Simulation summary

crystal; symmetry; case; functional; computed bandgap [eV]; experimental value
diamond cubic Si(311) surface; Fd-3m, #227; 9.8-Å-thick slab passivated with hydrogen; GW (G0W0 from r2SCAN); 2.4; bulk Si (diamond, Fd-3m): band gap = 1.11 eV (298 K)
Ba6GaBi2; P-62m, #189; -; hybrid DFT (HSE06); 0.0; -
MgHfZrAg; -; (110)-oriented slab, thickness ~9 Å, Au replacing the outermost Ag atoms; DFT (PBEsol); 0.0; -
Ti2Nb2C3N(11-20) surface; R-3m, #166; 7.7 Å slab; HISS; 0.0; -
LaScC(010) surface; Pmmn, #59; 18.3 Å slab; vdW-DF3-opt1; 0.0; -
Cu2ZnSiS3Te(010) surface; Cm, #8; 11.3 Å slab; hybrid DFT (HSE06); 2.7; -
LaY2Cu(110) surface; P4/mmm, #123; 7.4 Å slab; vdW-DF-C09; 0.0; -
Co2Ni7; P-31m; (11-20) surface, 4.2 Å film; HSE12; 0.0; -
TeSe2; C2, #5; -; evGW0@r2SCAN; 1.5; -
SrCuZn2Ga(010) surface; Imm2, #44; 8.5 Å slab; hybrid DFT (HSE06); 0.0; -
PtNb2Te6; C2/m, #12; freestanding sheet, 2L; vdW-DF-C09; 0.0; -
Y3Ir(100) surface; Pnma, #62; 10.7 Å slab; DFT (PBEsol); 0.0; bulk Y3Ir (Pnma): band gap = 0 eV (metallic, no gap)
Rh2Pd7(10-10) surface; P-31m, #162; 4.1 Å slab; hybrid DFT (HSE06); 0.0; -
Fe4ZnGa(010) surface; C2/m, #12; 4.0 Å slab; hybrid DFT (HSE06); 0.0; -
HfSe2; Pca21, #29; -; GLLB-SC; 1.6; HfSe2 (P-3m1): band gap = 1.13 eV
Li2RaGeTe3Se; Cm, #8; -; PBE0-1/3; 2.5; -
Ca2PtPd; Fm-3m; (110) surface, 7.3 Å film; hybrid DFT (HSE06); 0.0; -
SnGeSeTe(010) surface; R3m, #160; 8.3 Å slab; HISS; 1.1; -
Sc3Au2Cu; P4/mmm, #123; -; BLYP; 0.0; -
HgZn4Se2S2Te; Pm, #6; -; PBE0; 0.8; -
CaY3(11-20) surface; P-6m2, #187; 7.2 Å slab; DFT (PBEsol); 0.0; -
Ag5SnSe6(010) surface; C2/m, #12; 5.8 Å slab; hybrid DFT (HSE06); 0.0; -
TiV3; P4/nmm, #129; -; BEEF-vdW; 0.0; -
Ru2CoCuAl4(110) surface; P4mm, #99; 6.3 Å slab; hybrid DFT (HSE06); 0.0; -
TiTaAlN(11-20) surface; P-6m2, #187; 6.0 Å slab; DFT (PBEsol); 0.0; -
RuIr8; -; (110)-oriented slab, film thickness ~12 Å, {100}-oriented with respect to the parent cubic axes; hybrid DFT (HSE06); 0.0; -
TaWMoSe6; Cm, #8; -; optB88-vdW; 0.0; -
HfZrSbAs; P-3m1, #164; -; hybrid DFT (HSE06); 0.0; -
ordered MgIn0.8Al0.2(110) surface; P4/mmm, #123; 4.5 Å slab; DFT (r2SCAN); 0.0; -
ZrO2; Pbcn, #60; -; TASK; 5.6; ZrO2 (phase not stated): band gap = 5.7 eV (approximate)
Ti2Ag3; I4/mmm, #139; -; DFT (r2SCAN); 0.0; -
BaPt4In6; I-42m; -; HISS; 0.0; -